Calculated properties

Crystal, Symmetry, Theory, Remark, Result, observed
BiCuO3, "R3c, rhombohedral", DFT (r2SCAN), -, calculated least direct gap 0.56 eV, -
MgZrCl6, "Fm-3m, cubic", hybrid DFT (HSE06), -, calculated least direct gap 4.35 eV, -
W2Mo3Se2S8, P3m1, hybrid DFT (HSE06), -, calculated least direct gap 1.09 eV, -
K3Na2InO4, "P2_1/c, monoclinic", DFT (r2SCAN), -, calculated least direct gap 2.41 eV, -
Tl2AgGaF6, "Fm-3m, cubic", hybrid DFT (HSE06), -, calculated least direct gap 4.57 eV, -
cubic BiF3, -, hybrid DFT (HSE06), -, calculated least direct gap 6.01 eV, -
Ag2HgSnSe4, "I-42m, tetragonal", hybrid DFT (HSE06), -, calculated least direct gap 0.38 eV, -
Ga2SnO4, "Ama2, orthorhombic", hybrid DFT (HSE06), -, calculated least direct gap 4.22 eV, -
LiGeSbTe, "Pmn2_1, orthorhombic", hybrid DFT (HSE06), -, calculated least direct gap 0.77 eV; density 4.64 g/cm³, -
stillwellite-type SrBAsO5, -, hybrid DFT (HSE06), -, calculated least direct gap 5.52 eV, -
Na2BaMg(CO3)2F2, "P-3m1, trigonal", hybrid DFT (HSE06), -, calculated least direct gap 6.19 eV; density 3.53 g/cm³; energy above competing phases 71 meV/atom, -
KTeSe, I-42d, hybrid DFT (HSE06), -, calculated least direct gap 1.59 eV, -
stibioclaudetite (SbAsO3), -, HSE06+D3, -, calculated least direct gap 3.46 eV; calculated band gap with spin-orbit coupling 3.45 eV; density 5.09 g/cm³; energy above competing phases 33 meV/atom, -
PbZn2S3, Pmn21, hybrid DFT (HSE06), -, calculated least direct gap 2.54 eV; calculated band gap with spin-orbit coupling 2.14 eV, -
Cs3Sb2I6Br3, R3m, hybrid DFT (HSE06), -, calculated least direct gap 2.89 eV, -
SnB2O3F2, P31m, hybrid DFT (HSE06), -, calculated least direct gap 5.95 eV, -
SrS2, "I4/mcm, tetragonal", hybrid DFT (HSE06), -, calculated least direct gap 3.04 eV, -
CuBe2BS4, Pmn21, hybrid DFT (HSE06), -, calculated least direct gap 3.85 eV; density 3.21 g/cm³; energy above competing phases 2 meV/atom, -
Rb2HfS3, "Cmcm, orthorhombic", hybrid DFT (HSE06), -, calculated least direct gap 2.84 eV, -
Sm2Te3, "Pnma, orthorhombic", DFT (r2SCAN), 4f levels left out, calculated least direct gap 0.22 eV, band gap 0.7 eV
TlBa2Br3F2, "I4/mmm, tetragonal", hybrid DFT (HSE06), -, calculated least direct gap 3.17 eV, -
Na2InO2F, "P-3m1, trigonal", DFT (r2SCAN), -, calculated least direct gap 3.13 eV, -
CuScTe2, "P3m1, trigonal", hybrid DFT (HSE06), -, calculated least direct gap 1.61 eV; density 5.74 g/cm³, -
YInGe2O7, "C2, monoclinic", hybrid DFT (HSE06), -, calculated least direct gap 4.78 eV; density 5.18 g/cm³; energy above competing phases 0 meV/atom, -